Calculated properties

Task: estimate the PBEsol+D3(BJ)-ATM result for delafossite ScCuO2 [R-3m].
Answer: computed min. direct gap 2.176 eV
In experiments on it, the optical gap is 3.88 eV (3-layer polytype, powder, UV-vis absorption spectra).

Task: estimate the PBE0@PBE result for RbBe2BO3F2 [R32] (-1.2% biaxial strain in the (0001) plane).
Answer: computed min. direct gap 8.629 eV
When unstrained RbBe2BO3F2 (R32) is measured, the optical gap is 7.75 eV (UV absorption edge).

Q: What does r²SCAN give for cubic GeTe?
A: The computed min. direct gap is 0.172 eV.

Q: What does GGA-PBE give for AlIn2N3 [P3m1, trigonal] (under biaxial strain of -1% in the (0001) plane)?
A: The computed min. direct gap is 0.274 eV.

Task: estimate the B3LYP result for cubic perovskite KSnI3 [Pm-3m].
Answer: computed min. direct gap 1.462 eV

Q: What does GW (G0W0@PBE) give for CuPt-ordered InGaP2 [R3m]?
A: The computed min. direct gap is 1.462 eV.
In experiments on it, the band gap is 1.85 eV (CuPt-ordered, 298 K, ordered alloy, smallest gap observed).

Task: estimate the GGA-PBE result for BiCuSCl2 [Cmcm, orthorhombic].
Answer: computed min. direct gap 0.646 eV
Measurements on BiCuSCl2 (Cmcm) find an optical gap of 1.25 eV (at an unstated temperature, by diffuse reflectance, on a polycrystalline sample).

Q: What does RPBE+D3 give for a sheet of ZnSnBr6 (+4% biaxial strain in its plane)?
A: The computed min. direct gap is 2.011 eV.

Q: What does LDA give for AlAgSeS [I2_12_12_1, orthorhombic]?
A: The computed min. direct gap is 1.451 eV.

Q: What does HSE03 give for vysotskite (PdS) [P4_2/m, tetragonal] (P = 12 GPa)?
A: The computed min. direct gap is 0.947 eV.
In the lab, PdS (P42/m) at ambient pressure shows an optical gap of 1.6 eV (at an unstated temperature).

Q: What does GW (G0W0@PBE) give for Al2InScN4 [I-4, tetragonal] (under biaxial strain of -3% in the (001) plane)?
A: The computed min. direct gap is 3.931 eV.

Q: What does PBE+D3(BJ) give for Mg2AsI [R3m, rhombohedral]?
A: The computed min. direct gap is 0.815 eV.

Task: estimate the GGA-PBE result for Ru2GeSi [P2_1, monoclinic] (remark: doubtful: the gap is so narrow that the bands may be crossed or inverted).
Answer: computed min. direct gap 0.285 eV
When RuSi0.5Ge0.5 (alloy, P213) is measured, the band gap is 0.2 eV (electrical transport).

Task: estimate the HSE result for Zn2Al2S5 [P-3m1].
Answer: computed min. direct gap 1.818 eV

Q: What does HSE give for CaF2 [Pnma, orthorhombic]?
A: The computed min. direct gap is 9.599 eV.
In experiments on CaF2 (fluorite, Fm-3m), the smallest direct gap is 11.7 eV (single crystal, Γ15-Γ1 interband transition, above exciton peak, reflection spectra).

Task: estimate the GW (G0W0@PBEsol) result for SnGeSi2O8 [Cmm2, orthorhombic].
Answer: computed min. direct gap 4.702 eV

Q: What does GW (G0W0@PBE) give for cubic LaAlO3 [Pm-3m]?
A: The computed min. direct gap is 4.976 eV.
Experimentally, LaAlO3 (perovskite, R-3c) has a band gap of 5.6 eV.

Q: What does HSE06@PBE give for AlGa2N3 [P6_3mc, hexagonal]?
A: The computed min. direct gap is 3.586 eV.
Experimentally, AlGa2N3 (alloy, P63mc) has a band gap of 4.09 eV (film, photoluminescence peak).

Q: What does vdW-DF-C09 give for Ge5SnN8 [Pm]?
A: The computed min. direct gap is 1.204 eV.

Task: estimate the GGA-PBE result for Ag2S [Cmcm, orthorhombic].
Answer: computed min. direct gap 1.051 eV
In the lab, Ag2S (P21/c) shows a band gap of 1.0 eV (300 K).

Task: estimate the GW (G0W0@LDA) result for HfSSe [P2/m, monoclinic] (+2.25% (100) biaxial strain, out-of-plane dimension fixed).
Answer: computed min. direct gap 1.425 eV

Task: estimate the r2SCANh result for Pb2TiHfO6 [Amm2].
Answer: computed min. direct gap 3.377 eV

Q: What does HSE06@PBE give for wurtzite AlAs [P63mc]?
A: The computed min. direct gap is 2.505 eV.
In experiments on AlAs (zincblende, F-43m), the smallest direct gap is 3.0 eV.

Q: What does rSCAN give for AlGa3In2Sb6 [P3m1, trigonal] (under biaxial strain of -0.5% in the (0001) plane) (remark: doubtful: the gap is so narrow that the bands may be crossed or inverted)?
A: The computed min. direct gap is 0.082 eV.